HSE06+D3 gives sodium bromate (NaBrO₃) (#198) a theoretical E_g of 6.5 eV. Experiment gives it an optical gap of 4.85 eV (single crystal, fundamental absorption, indirect transitions, optical absorption).
r2SCAN gives SmPd2Al3 (P6/mmm) a Θ_D of 391 K.
PET-OMAD, harmonic, on a structure that the potential relaxed and DFT didn't gives cubic cadmium(II) fluoride (remark: without LO-TO splitting) a maximum zone-center phonon frequency (no LO-TO splitting) of 301 1/cm. As measured, it has a highest zone-centre phonon of 315 cm⁻¹ (300 K, Raman scattering).
r2SCAN+rVV10 gives cubic perovskite barium iridate a length of lattice vector a of 4.012 Å. Experiment gives it a = 4.101 Å (diffraction).
r2SCAN gives rhombohedral trinickel disulfide a ΔE_f of -0.4 eV/atom. Measurements on it find a formation enthalpy of -216.3 kJ/mol (hexagonal, 298 K).
r2SCAN gives thallium vanadium sulfide (Tl₃VS₄) (#217) a theoretical E_g (direct) of 2.19 eV. In experiments on it, the band gap is 1.76 eV (cubic, photoconductivity).
B3LYP gives rutile FeF2 (P42/mnm) a volume per atom of 13 Å³/atom. Measurements on it find a volume of 12.17 Å³/atom (diffraction).
HSE06+D3 gives Ag8SiS6 (Pna21) a volume per atom of 19 Å³/atom. Experimentally, it has a volume of 19.59 Å³/atom (diffraction).